Calculated properties

Ni2Ge2STe3 (R3m)
functional: r2SCAN
DOS within ~0.2 eV of EF: 0.394 states/eV per atom

ZrRuIrSi2 (I-4m2), same cell size and shape as ZrRuCoSi2
functional: PBEsol
bulk resistivity × MFP, c direction: 7.877 10⁻¹⁶ Ω m²

GaAsSSe3 (P1)
functional: TM
remark: doubtful
harmonic average of the effective mass of holes over crystal directions: 0.444 m_0

SrAgCuGe2 (I-4m2)
functional: PET-OMat-S (machine-learned potential)
minimum optical phonon frequency ω_min at the Γ point (imaginary modes negative): 60.68 cm⁻¹

B2 CoAl (Pm-3m)
functional: HSEsol
calculated band gap: 0.00 eV
experimental value: band gap 0 eV (metallic, no gap)

TiCrC (P4/nmm)
functional: SCAN+rVV10
DOS within ~0.4 eV of EF: 0.313 states/eV per atom

Y6AgAu3In2 (I4mm)
functional: PBEsol
DOS within ~0.4 eV of EF: 0.729 states/eV per atom
shear modulus (VRH average): 32.60 GPa
polycrystalline Young's modulus (Hill): 86.09 GPa
highest zone-center phonon frequency of the computed cell: 177.3 cm⁻¹
energy of mixing ΔE_mix (reference states: Y3Ag2In and Y3Au2In, both in space group P4/mmm): -2.539 meV atom⁻¹
νH: 0.320

ScZnAlO4 (R3m), uniaxial [0001] strain of +2.4%
functional: rVV10
V/N: 11.3 Å3/atom

VFe (Pm-3m)
functional: PBEsol+DMFT
maximum dynamically screened moment of a d shell in the paramagnetic state: 0.945 μ_B
largest instantaneous d-shell magnetic moment: 1.940 μ_B
m*/m_band: 2.221

In2C3N6 (R32)
functional: HSE06
K0: 97 GPa

RbLiMg3O4 (Cm), same cell size and shape as RbLiCd3O4
functional: HSE12s
calculated band gap: 4.34 eV

CaNi2Ge2 (I4/mmm)
functional: HSE06
calculated band gap: 0.00 eV

Ba3Ta2O8 (R-3m)
functional: r²SCAN+D3(BJ)-ATM
⟨ε∞⟩: 3.479
mean long-wavelength refractive index: 1.865
Δn (ne − no): 0.031

Li2O (Fm-3m), +3% uniaxial strain along [001]
functional: PET-OMAD-S (machine-learned potential)
remark: without LO-TO splitting
top zone-centre optical mode: 537 cm⁻¹
experimental value: unstrained Li2O (antifluorite, Fm-3m): highest zone-centre phonon 520 cm⁻¹ (powder, Raman spectroscopy)

In2AlGaSe6 (P1), P = 2 GPa
functional: r²SCANh
calculated smallest direct gap: 2.059 eV

Ti4C2SiSn (P-6m2)
functional: PBEsol
V/N: 13.6 Å3/atom